{"compound": "Ba3ZrTi2O9", "space_group": "P4/mmm", "system": "(100)-plane biaxial strain: -1.5%", "method": "rigid-ion Morse (force field)", "volume per atom [A^3/atom]": 13.3}
{"compound": "PdCo2Si6", "space_group": "P-3m1", "method": "MACE-MPA-0 (machine-learned potential)", "volume per atom [A^3/atom]": 14.0}
{"compound": "Ga4AlN5", "space_group": "I-4", "method": "PBEsol", "volume per atom [A^3/atom]": 11.2}
{"compound": "As3Sb", "space_group": "Pm", "system": "-1.6% uniaxial strain along [001]", "method": "PET-OMat-S (machine-learned potential)", "volume per atom [A^3/atom]": 24.4}
{"compound": "WAg", "space_group": "Cmmm", "method": "PBE", "volume per atom [A^3/atom]": 16.8}
{"compound": "B2 IrAl", "space_group": "Pm-3m", "system": "at a pressure of 3 GPa", "method": "PBEsol", "volume per atom [A^3/atom]": 13.2}
{"compound": "orthorhombic TiPd martensite", "system": "uniaxial [010] strain of +3%", "method": "r2SCAN", "volume per atom [A^3/atom]": 15.7, "experiment": "unstrained TiPd (Pm-3m): volume = 16.08 Å³/atom (diffraction)"}
{"compound": "HfNbCr2Mo4", "space_group": "P4/mmm", "method": "PBEsol", "volume per atom [A^3/atom]": 15.0}
{"compound": "MgCo6Ge6", "space_group": "P6/mmm", "system": "uniaxial [11-20] strain of +3.6%", "method": "r2SCAN", "volume per atom [A^3/atom]": 13.0, "experiment": "unstrained MgCo6Ge6 (P6/mmm): volume = 13.27 Å³/atom (diffraction)"}
{"compound": "LaAl2Ge2", "space_group": "P-3m1", "system": "-1.5% biaxial strain in the (0001) plane", "method": "PET-MAD-S 1.6 (machine-learned potential)", "volume per atom [A^3/atom]": 22.0, "experiment": "unstrained LaAl2Ge2 (P-3m1): volume = 22.43 Å³/atom (diffraction)"}
{"compound": "ordered Hf0.5Ti0.5Se2", "space_group": "Cmmm", "system": "at a pressure of 6 GPa", "method": "r2SCAN", "volume per atom [A^3/atom]": 22.8}
{"compound": "Ag2CuSb", "space_group": "P3m1", "system": "at a pressure of 2.5 GPa", "method": "PBEsol", "volume per atom [A^3/atom]": 17.5}